{"formula": "In3Ga2As5", "sg": "R3m", "xc": "DFT (r2SCAN)", "remark": "without LO-TO splitting", "top zone-centre optical mode [cm⁻¹]": 262, "expt.": "In0.6Ga0.4As (alloy, F-43m): highest zone-centre phonon 255 cm⁻¹ (far-infrared reflectivity)"}
{"formula": "Sr2ZnCdO2Te2", "sg": "Cm", "xc": "DFT (r2SCAN)", "remark": "without LO-TO splitting", "top zone-centre optical mode [cm⁻¹]": 497}
{"formula": "hexagonal GeC", "sg": "P-6m2", "case": "(0001) in-plane biaxial strain of -2%", "xc": "DFT (r2SCAN)", "remark": "without LO-TO splitting", "top zone-centre optical mode [cm⁻¹]": 925}
{"formula": "γ-TiCu", "sg": "P4/nmm", "case": "+2.4% biaxial strain in the (100) plane, other dimensions held", "xc": "EAM (force field)", "remark": "without LO-TO splitting", "top zone-centre optical mode [cm⁻¹]": 245}
{"formula": "MnIrCu2", "sg": "I4/mmm", "xc": "hybrid DFT (HSE06)", "remark": "without LO-TO splitting", "top zone-centre optical mode [cm⁻¹]": 238}
{"formula": "tetragonal Ti5Ru4Al", "sg": "P4/mmm", "xc": "DFT-PBEsol", "remark": "without LO-TO splitting", "top zone-centre optical mode [cm⁻¹]": 366}
{"formula": "tetragonal PbO2", "sg": "I4/m", "case": "uniaxial strain ∥ [110]: -4.5%", "xc": "CHGNet 0.3.0 (machine-learned potential)", "remark": "without LO-TO splitting", "top zone-centre optical mode [cm⁻¹]": 551, "expt.": "unstrained PbO2 (P42/mnm): highest zone-centre phonon 653 cm⁻¹ (Raman)"}
{"formula": "monoclinic Sb3AlNAs3", "sg": "Cm", "case": "(001) in-plane biaxial strain of -3%", "xc": "DFT-PBEsol", "remark": "without LO-TO splitting", "top zone-centre optical mode [cm⁻¹]": 669}
{"formula": "orthorhombic Ti3Ru4Ta", "sg": "Pmmm", "xc": "DFT-PBEsol", "remark": "without LO-TO splitting", "top zone-centre optical mode [cm⁻¹]": 281}
{"formula": "CdGaSbTe", "sg": "R3m", "case": "+2.25% biaxial strain in the (0001) plane, other dimensions held", "xc": "DFT (r2SCAN)", "remark": "without LO-TO splitting", "top zone-centre optical mode [cm⁻¹]": 189}
{"formula": "hexagonal CaCuAs", "sg": "P63/mmc", "xc": "hybrid DFT (HSE06)", "remark": "without LO-TO splitting", "top zone-centre optical mode [cm⁻¹]": 249}
{"formula": "ZnIn2SnN4", "sg": "I-4", "case": "+2.25% shear strain between [100] and [001]", "xc": "PET-OMat-S+D3(BJ) (machine-learned potential)", "remark": "without LO-TO splitting", "top zone-centre optical mode [cm⁻¹]": 601}
{"formula": "orthorhombic Ga2BAs2Sb", "sg": "Imm2", "xc": "DFT-PBEsol", "remark": "without LO-TO splitting", "top zone-centre optical mode [cm⁻¹]": 597}
{"formula": "trigonal BaMg2P2", "sg": "P-3m1", "xc": "DFT (r2SCAN)", "remark": "without LO-TO splitting", "top zone-centre optical mode [cm⁻¹]": 313}
{"formula": "Heusler MnRh2Al", "xc": "PET-OMat-S (machine-learned potential)", "remark": "without LO-TO splitting", "top zone-centre optical mode [cm⁻¹]": 295}
{"formula": "hexagonal Ca2Zn2GeSn", "sg": "P-6m2", "xc": "hybrid DFT (HSE06)", "remark": "without LO-TO splitting", "top zone-centre optical mode [cm⁻¹]": 230}